Computed values

r2SCAN run on Ba₂Ni₃PdP₈ (P4̄m2, #115) (remark: doubtful: the k-mesh, or the interpolation on it, may be too coarse) finished: near-Fermi-level density of states (DOS, window half-width ≈ 0.4 eV) = 0.335 states/eV per atom
HSE06 run on AuCu₃Zn₄ (P4/mmm, #123) finished: near-Fermi-level density of states (DOS, window half-width ≈ 0.4 eV) = 0.205 states/eV per atom
PET-OMAD-S (machine-learned potential) run on BaMg2P2 (I4/mmm), neutral Mg-on-P antisite, 45-atom cell, from the pure elements finished: E_f = 3.4 eV
PBEsol run on TiRu₂Ni₃Al₄ (P4mm, #99), (110) slab, 6.3 Å thick film finished: near-Fermi-level density of states (DOS, window half-width ≈ 0.2 eV) = 0.553 states/eV per atom
r2SCAN run on Ti₃TaC₂N₂ (R3̄m, #166) finished: calculated E_gap = 0.0 eV
PBEsol run on Al6PAs5 (Cm), (010) surface, 6.0 Å film finished: valence band maximum below the vacuum level = 5.5 eV
PBEsol run on V₃W₂Mo₃ (Immm, #71), (010) slab, 10.9 Å thick film finished: surface energy σ = 3.2 J m⁻²
HSE03 run on AgCd₂GaSe₄ (Cm, #8), (010) slab, 4.2 Å thick film finished: calculated E_gap = 2.5 eV [lab value: bulk AgCd2GaSe4 (phase not stated): band gap = 1.74 eV (77 K, approximate value)]
HSE06 run on Sc7SnO12 (P1), close pair finished: minimum Sn–Sn separation = 3.401 Å
WC run on Bi2CuO4 (P4/ncc), Pb substituting for Bi, 1 in 8 (remark: not the ground state; doubtful: the moment doesn't fit the electron count, so bands are partly filled on this k-mesh) finished: calculated width of the largest electronic gap close to E_F = 0.603 eV, calculated energy gap between occupied and unoccupied states = 0.000 eV [lab value: undoped Bi2CuO4 (JCPDS 84-1969 phase, P4/ncc): band gap = 1.72 eV (powder, UV-vis diffuse reflectance)]
HISS+SOC run on Ti₅Hf₂C₂N₅ (P1̄, #2) finished: near-Fermi-level density of states (DOS, window half-width ≈ 0.4 eV) = 0.237 states/eV per atom
r²SCAN+D3(BJ)-ATM run on In₅NP₄ (R3m, #160), (112̄0) slab, 6.1 Å thick film finished: valence band maximum below the vacuum level = 5.3 eV
r2SCAN run on Cs₂TaClBr₅ (I4mm, #107), I dopant on a Cl site (I_{Cl}), site fraction 1/4 finished: substitutional energy = 1.1 eV
vdW-DF2 run on SrInN (P4/nmm, #129), (100) slab, 5.8 Å thick film (remark: doubtful: it includes the strain energy of another functional's geometry) finished: surface energy σ = 0.8 J m⁻²
PBEsol run on SrPtAuSn₂ (P4/nmm, #129), (100) slab, 7.0 Å thick film (remark: doubtful: the cell's symmetry or starting geometry may have kept it from a lower structure) finished: surface energy σ = 0.9 J m⁻²
BEEF-vdW run on Ag₇In₃ (C2/m, #12), (100) slab, 14.6 Å thick film finished: calculated E_gap = 0.0 eV
PBEsol run on Ag₂PbSnCl₆ (R3, #146) finished: Voigt–Reuss–Hill shear modulus = 3.88 GPa, aggregate Young's modulus Y (VRH) = 11.16 GPa, elastic stiffness coefficient c11 = 39.25 GPa, elastic stiffness coefficient c12 = 33.93 GPa
PBEsol run on Cd₈S₇Se (Pmm2, #25), neutral antisite S on the Cd sublattice (S_{Cd}) (site 5 of 6), 32-atom supercell, referenced to the pure elements finished: E_f = 3.0 eV
HSE06 run on Sr₂Pt₄Zn₃Ga (C222, #21), Mn dopant on a Pt site (Mn_{Pt}) (site 1 of 3), site fraction 1/12 finished: substitutional energy = 1.5 eV
r2SCAN run on BaMg3Ga2 (C2/m), (100) surface, 7.7 Å film finished: vacuum work function = 3.2 eV
rev-vdW-DF2 run on TaMoB (Cmcm, #63), (001) slab, 6.3 Å thick film finished: vacuum work function = 4.2 eV
PBEsol run on LaLu₂TaO₇ (Cmcm, #63), Ti dopant on a Ta site (Ti_{Ta}), site fraction 1/4 (remark: doubtful) finished: net magnetic moment of the simulation cell (spin only) = 0.115 Bohr magnetons, largest local magnetic moment (spin contribution) = 0.017 Bohr magnetons
r2SCAN run on Hf₃Ta₂NbC₆ (P1̄, #2), neutral C self-interstitial (Cᵢ), 24-atom supercell, referenced to the pure elements finished: E_f = 4.7 eV
rVV10 run on Zr₄TaS₁₀ (C2/m, #12), atomically thin sheet, 1-layer slab finished: vacuum work function = 5.4 eV